[r2SCAN, Reuss's bound at 300 K] MnO6P2 (#121): Reuss bulk modulus at 300 K by r2SCAN = 20 GPa
[r2SCAN, Reuss's bound at 300 K] BiGdO6Sc2 (#31): Reuss bulk modulus at 300 K by r2SCAN = 155.7 GPa
[r2SCAN, Reuss's bound at 300 K] BaF6Si (#166): Reuss bulk modulus at 300 K by r2SCAN = 55.4 GPa
[r2SCAN, Reuss's bound at 300 K] LiTaMoO6 (P-421m): Reuss bulk modulus at 300 K by r2SCAN = 107.3 GPa
[r2SCAN, Reuss's bound at 300 K] Ir2OsRu (#148): Reuss bulk modulus at 300 K by r2SCAN = 370 GPa
[r2SCAN, Reuss's bound at 300 K] C4KN3 (#167): Reuss bulk modulus at 300 K by r2SCAN = 5 GPa
[r2SCAN+rVV10, Reuss's bound at 300 K] La2ZnO2Cl4 (P-4m2): Reuss bulk modulus at 300 K by r2SCAN = 32 GPa
[r2SCAN+rVV10, Reuss's bound at 300 K] epsilon-FeHO2 (#31): Reuss bulk modulus at 300 K by r2SCAN = 137 GPa; vs experimental value: bulk modulus 135 GPa (synchrotron X-ray diffraction)
[r2SCAN, Reuss's bound at 300 K] AsPdSc (#189): Reuss bulk modulus at 300 K by r2SCAN = 121.7 GPa
[r2SCAN+rVV10, Reuss's bound at 300 K] Cl6HgPt (#148): Reuss bulk modulus at 300 K by r2SCAN = 35 GPa
[r2SCAN, Reuss's bound at 300 K] δ′-NbN (P63/mmc): Reuss bulk modulus at 300 K by r2SCAN = 323.2 GPa; vs experimental value: NbN (hexagonal epsilon, P63/mmc): bulk modulus 373 GPa (ceramic, 300 K, ultrasonic measurements)
[r2SCAN, Reuss's bound at 300 K] CaN2Zr (#166): Reuss bulk modulus at 300 K by r2SCAN = 167.4 GPa